First-principles data

OsO2 (osmium dioxide) (P42/mnm) by PBEsol -> phonon resistivity ρph perpendicular to c at T = 300 K 27.96 micro-ohm cm, 300 K lattice-scattering resistivity along c 32.97 micro-ohm cm, total EPC strength λ 0.489, electron mean free path at 300 K 6.703 nm; vs experimental value: resistivity 16 μΩ cm (single crystal, 295 K), resistivity 22.4 μΩ cm (single crystal, 295 K)
CaMgPd2Si2 (P-3m1), on the lattice of CaMgPd2Ga2 by PBEsol -> phonon resistivity ρph perpendicular to c at T = 300 K 14.59 micro-ohm cm, 300 K lattice-scattering resistivity along c 62.01 micro-ohm cm, total EPC strength λ 0.524, electron mean free path at 300 K 7.115 nm
Cu3Au (P63/mmc), with the lattice vectors of PdCu3 by PBEsol -> phonon resistivity ρph perpendicular to c at T = 300 K 3.914 micro-ohm cm, 300 K lattice-scattering resistivity along c 2.209 micro-ohm cm, total EPC strength λ 0.159, electron mean free path at 300 K 29.79 nm; vs experimental value: unstrained Cu3Au (Pm-3m): resistivity 5.5 μΩ cm (equilibrium atomic order at 150 C; measurement temperature not clearly stated); unstrained Cu3Au (ordered L1_2, Pm-3m): resistivity 2.9 μΩ cm (298 K, phonon part only, residual resistivity subtracted); unstrained Cu3Au (ordered, Pm-3m): electron–phonon coupling constant 0.13 (4.2 K, ordered (annealed) alloy, point-contact lambda derived from spectra, point-contact spectroscopy)
ordered Hf0.75Ti0.25N (P4/mmm) by r2SCAN -> phonon resistivity ρph perpendicular to c at T = 300 K 25.07 micro-ohm cm, 300 K lattice-scattering resistivity along c 27.64 micro-ohm cm, total EPC strength λ 1.200, electron mean free path at 300 K 3.257 nm
VNbZrN3 (P-3m1) by r2SCAN -> phonon resistivity ρph perpendicular to c at T = 300 K 42.56 micro-ohm cm, 300 K lattice-scattering resistivity along c 99.54 micro-ohm cm, total EPC strength λ 0.385, electron mean free path at 300 K 4.108 nm
Sc2O (P63mc), with the lattice vectors of Sc2N by PBEsol -> phonon resistivity ρph perpendicular to c at T = 300 K 112.1 micro-ohm cm, 300 K lattice-scattering resistivity along c 121.1 micro-ohm cm, total EPC strength λ 0.721, electron mean free path at 300 K 1.668 nm
InPt5P (P4/mmm), with the lattice vectors of Pt5AlP by r2SCAN -> phonon resistivity ρph perpendicular to c at T = 300 K 14.78 micro-ohm cm, 300 K lattice-scattering resistivity along c 10.27 micro-ohm cm, total EPC strength λ 0.137, electron mean free path at 300 K 30.04 nm
Nb2Ta2CN (P-3m1) by r2SCAN -> phonon resistivity ρph perpendicular to c at T = 300 K 21.28 micro-ohm cm, 300 K lattice-scattering resistivity along c 15.14 micro-ohm cm, total EPC strength λ 0.455, electron mean free path at 300 K 6.882 nm